Calculated properties

According to r2SCAN, Sr26Zn12HfO40 in Cm has a shear modulus of 42 GPa and a Young's modulus (Y) of 109 GPa.

At the PBEsol level, HfVAlC in P6_3mc, hexagonal shows a shear modulus of 115 GPa and a Young's modulus (Y) of 278 GPa.

According to r2SCAN, MnFeNiSi in F-43m has a shear modulus of 113 GPa and a Young's modulus (Y) of 289 GPa.

At the r2SCAN level, Mn4SiB4 in Immm, orthorhombic shows a shear modulus of 152 GPa and a Young's modulus (Y) of 370 GPa.

According to r2SCAN+U, TiV9O25 in P-1, triclinic has a shear modulus of 31 GPa and a Young's modulus (Y) of 71 GPa.

At the r2SCAN+rVV10 level, LiGdHg7Zn7Se8S8 in Cm shows a shear modulus of 15 GPa and a Young's modulus (Y) of 42 GPa.

At the r2SCAN level, Mg2GeO4 in Fd-3m shows a shear modulus of 109 GPa and a Young's modulus (Y) of 271 GPa. In experiments on it, the shear modulus is 110 GPa (spinel, single crystal, 298 K).

According to r2SCAN, Co2Ni2Cu in P-3m1 has a shear modulus of 95 GPa and a Young's modulus (Y) of 248 GPa.

At the r2SCAN+U+rVV10 level, MnCr2O8 in P-3, trigonal shows a shear modulus of 28 GPa and a Young's modulus (Y) of 65 GPa.

At the r2SCAN+rVV10 level, Co3FeNb2O9 in P-3, trigonal shows a shear modulus of 48 GPa and a Young's modulus (Y) of 132 GPa.

At the r2SCAN level, Zr3N4 in Pnma, orthorhombic shows a shear modulus of 121 GPa and a Young's modulus (Y) of 306 GPa. In the lab, Zr3N4 (Pnma) shows a Young's modulus of 171.5 GPa (film, mean of five paired hardness and modulus readings).

According to r2SCAN, In2TiO5 in Pnma has a shear modulus of 81 GPa and a Young's modulus (Y) of 213 GPa.

According to r2SCAN, Ta4Ag3Al4C2 in Pm, monoclinic has a shear modulus of 76 GPa and a Young's modulus (Y) of 196 GPa.

According to r2SCAN, Y3Ru in Pnma has a shear modulus of 28 GPa and a Young's modulus (Y) of 74 GPa.

At the r2SCAN+rVV10 level, fergusonite LaNbO4 in C2/c shows a shear modulus of 50 GPa and a Young's modulus (Y) of 133 GPa.

According to r2SCAN, Ni3Ir3B5 in Cmcm, orthorhombic has a shear modulus of 53 GPa and a Young's modulus (Y) of 149 GPa.